Simulation summary

KAuCl2 (space group I4/mcm, tetragonal) | r2SCAN | mean atomic volume 28.1 Å3/atom
WMoCl6 (space group P312, trigonal) | r2SCAN linear response, Monte Carlo | Néel point calculated by the linear-response method 222 K
Tl2HgSnTe4 (space group I-42m) | PBEsol, Reuss's bound at 300 K | PBEsol-calculated K_Reuss at 300 K 22.5 GPa
Os2IrAl5 (space group P4/mmm, tetragonal), nonmagnetic calculation | r2SCAN | mass density 10.64 g/cc | cohesive energy per atom 5.82 eV per atom | density of states at the Fermi level 0.31 per eV per atom
Ir3TeI3Br4 (space group P3m1, trigonal) | r2SCAN | mean atomic volume 30.1 Å3/atom
CsCoO2 (space group Pnma) | r2SCAN+U | max. atomic moment 2.71 μ_B | saturation magnetic polarisation Js 0.00 T | lowest energy among non-FM spin configurations, referenced to FM -356 meV per magnetic atom [lab value: CsCoO2 (Cmce): ordered moment 2.628 μB (for Co, 300 K, neutron powder diffraction)]
FeCrTiS4 (space group Imma, orthorhombic) | r2SCAN | mean atomic volume 18.2 Å3/atom
Zr3TiRh2 (space group Fmm2, orthorhombic) | r2SCAN | magnetic moment per atom 0.14 μB/atom
Au3Se2Br (space group Cmcm, orthorhombic) | HSE06 | calculated lowest direct bandgap 1.78 eV
YTiB4 (space group Pbam, orthorhombic) | r2SCAN | heat of formation -0.76 eV per atom
tetragonal AgInS2 | HSE06 | mean atomic volume 24.8 Å3/atom [lab value: volume 24.16 Å³/atom (diffraction)]
TlV2Se2 (space group I4/mmm, tetragonal) | PBEsol | mass density 7.71 g/cc | density of states at the Fermi level 0.29 per eV per atom
Ca2Ag3Zn14 (space group R-3m, rhombohedral) | r2SCAN | heat of formation -0.17 eV per atom
KSCN (space group Pbcm, orthorhombic) | r2SCAN+rVV10 | magnetic moment per atom 0.00 μB/atom
cubic K2LiAlF6 | DD-r2SCANH | calculated band gap Eg 14.10 eV
NaMnGe2O6 (space group C2/c, monoclinic) | r2SCAN+U | heat of formation -1.99 eV per atom
LiSrVO4 (space group I-4, tetragonal), ion: Li, by: vacancy | the learned potential PET-MAD (on structures that it relaxed and DFT didn't) | vacancy-mediated Li migration barrier (MLIP) 2.06 eV | Li vacancy migration barrier for 3D diffusion (machine-learning potential) 2.06 eV
Ba5La3As6 (space group R3, rhombohedral) | r2SCAN | max. atomic moment 0.05 μ_B | saturation magnetic polarisation Js 0.01 T | absolute value of the spin polarization at EF 21 % | lowest energy among non-FM spin configurations, referenced to FM 1 meV per magnetic atom
KBa2Te2 (space group P4/nmm) | r2SCAN | calculated band gap Eg 0.00 eV
SrC2O2N2 (space group C2, monoclinic) | r2SCAN+rVV10 | mean atomic volume 11.7 Å3/atom
BeMnSiTe4 (space group I-4, tetragonal) | r2SCAN+rVV10 | shear modulus 18 GPa | Young's modulus 46 GPa
SrZn2N2 (space group P-3m1, trigonal) | r2SCANh | calculated lowest direct bandgap 1.60 eV | mass density 6.13 g/cc [lab value: band gap 1.6 eV (powder)]
Lu2MnCrO7 (space group P41, tetragonal) | r2SCAN+U | mass density 7.95 g/cc | formation energy ΔEcp relative to the most competing phases 13 meV atom⁻¹
MnRhSi (space group P-62m, hexagonal) | r2SCAN | heat of formation -0.72 eV per atom
KB3H3 (space group Fm-3m, cubic) | PBE | heat of formation -0.30 eV per atom
Cr2VWO8 (space group C2/m) | r2SCAN+U | mean atomic volume 10.3 Å3/atom
Ca2Ir3Ga (space group P63/mmc, hexagonal) | r2SCAN | magnetic moment per atom 0.00 μB/atom
MoRuB (space group P-62m, hexagonal) | r2SCAN | shear modulus 124 GPa | Young's modulus 330 GPa
MnBr2 (space group P42/nmc, tetragonal) | r2SCAN+U+rVV10 | max. atomic moment 4.41 μ_B | saturation magnetic polarisation Js 0.00 T | lowest energy among non-FM spin configurations, referenced to FM -39.5 meV per magnetic atom [lab value: MnBr2 (trigonal, P-3m1): ordered moment 5 μB (for Mn, 1.35 K)]
Ra3Tm4O9 (space group R-3) | r2SCAN (remark: 4f levels left out) | calculated lowest direct bandgap 3.85 eV
HfZr3C3N (space group R3m, rhombohedral) | r2SCAN | heat of formation -1.30 eV per atom
Li11BiO8 (space group P-3m1, trigonal) | r2SCAN | mean atomic volume 8.9 Å3/atom